DFT results

1. ordered Hf0.125Ti0.875Si [Pm], neutral titanium vacancy defect (site 2 of 7), vs. pure elements, 32 atoms/cell: DFT-r2SCAN formation energy 3.39 eV
2. PtPdSe2S2 [P21/c]: DFT (LDA) lattice constant a 7.729 Å, lattice constant b 5.486 Å, lattice constant c 5.617 Å, density 7.304 g/cm³, mean distance to the nearest neighbour 2.288 Å, β of the conventional cell 91.42 °
3. Ta2Nb2C3(11-20) surface [R3m], 7.8 Å thick film: PET-OMAD-S (machine-learned potential) surface energy 3.39 J/m²
4. bcc Fe [Im-3m], (001) surface, 11.2 Å film: DFT-PBEsol net magnetic moment 2.38 μB per atom
5. diamond cubic Si: PET-OMat-S (machine-learned potential) shear modulus (Hill average) 59.77 GPa, Young's modulus (Hill average) 145.8 GPa, elastic constant C11 147.2 GPa, elastic constant C12 56.18 GPa, elastic constant C44 71.71 GPa, Poisson's ratio (Hill average) 0.219 [experiment: shear modulus = 63.7 GPa (300 K), Young's modulus = 165 GPa, C11 = 165.6 GPa (298 K), C12 = 64 GPa (single crystal, 300 K), C44 = 80.36 GPa, Poisson's ratio = 0.28 (cubic)]
6. YCl [R-3m]: PBE+D3(BJ) lattice constant a 3.682 Å, lattice constant c 27.95 Å, density 3.775 g/cm³, mean distance to the nearest neighbour 2.760 Å, mean spacing of the layers 9.315 Å
7. ordered Sc0.8In0.2N [I4/mmm]: DFT-r2SCAN volume 11.6 Å³ per atom
8. W [Im-3m]: PET-OMat-S (machine-learned potential) shear modulus (Hill average) 141.7 GPa, Young's modulus (Hill average) 366.2 GPa, elastic constant C11 490.4 GPa, elastic constant C12 194.3 GPa, elastic constant C44 137.7 GPa [experiment: shear modulus = 150 GPa, Young's modulus = 415 GPa (bcc), C11 = 522.7 GPa (single crystal, 298 K, ultrasonic pulse superposition), C12 = 198 GPa (bcc, single crystal, 298 K), C44 = 160.7 GPa (single crystal, 300 K, adiabatic)]
9. zinc-blende BP [F-43m]: PET-OMAD-S (machine-learned potential) volume 11.5 Å³ per atom [experiment: volume = 11.77 Å³/atom (diffraction)]
10. AlInN2 [R3m], (11-20) surface, 4.9 Å film: HSE06@PBE electron affinity 4.22 eV
11. In4AlPAs4 [Cm], neutral Al interstitial, 30-atom cell: WC calculated gap between filled and empty levels 0.000 eV
12. Ta2NbN3(10-10) surface [P-62m], 4.5 Å thick film: DFT-PBEsol work function 4.61 eV
13. L10 NiFe(110) surface [P4/mmm], 7.1 Å thick film: DFT (LDA) net magnetic moment 1.66 μB per atom
14. LiH [R-3m], Mn substituting for Li, under -2.4% of biaxial strain in the (111) plane, 1 in 27: DFT-PBEsol lattice constant a 2.747 Å, mean distance from the doped site to its 6 nearest neighbours 1.711 Å, change in volume per atom -0.634 %
15. Sc2MgZnAl2O8 [Imm2]: B3LYP (remark: doubtful: it includes the strain energy of another functional's geometry) energy of mixing from ScZnAlO4 and ScMgAlO4 in the Imma structure -1.203 meV/atom
16. Y2Sc3N5(010) surface [Immm], 9.3 Å thick film: PET-MAD-S 1.6 (machine-learned potential) surface energy 1.20 J/m²
17. K2Ge2CS(11-20) surface [P3m1], 3.5 Å thick film: PBE+D3(BJ) electron affinity 2.60 eV
18. Sb2SSeTe [R3m], P substituting for S, under -1.5% of biaxial strain in the (0001) plane, 1 in 7: PET-OMat-S (machine-learned potential) (remark: doubtful: it includes the strain energy of another functional's geometry) substitution energy 0.83 eV
19. ordered Ta0.5Nb0.5P [Pmm2]: DFT-PBE lattice constant a 3.337 Å, lattice constant b 3.344 Å, lattice constant c 22.87 Å
20. wurtzite-derived MgGeN2(010) surface, 13.3 Å thick film: MACE-MPA-0 (machine-learned potential) surface energy 1.81 J/m²
21. PdNiAl3 [P3m1]: DFT-PBE density of states within about 0.4 eV of the Fermi level 0.257 states/eV per atom
22. orthorhombic ZnGeN2 [Pna21], (100) surface, 8.2 Å film: DFT-PBEsol surface energy 1.73 J/m²
23. AgScS2 [R3m], neutral scandium vacancy defect, vs. pure elements, 28 atoms/cell: DFT-PBE formation energy 7.43 eV
24. CdSnSi2O6 [C2/c]: DFT-r2SCAN mean distance from Cd to its 6 nearest neighbours 2.321 Å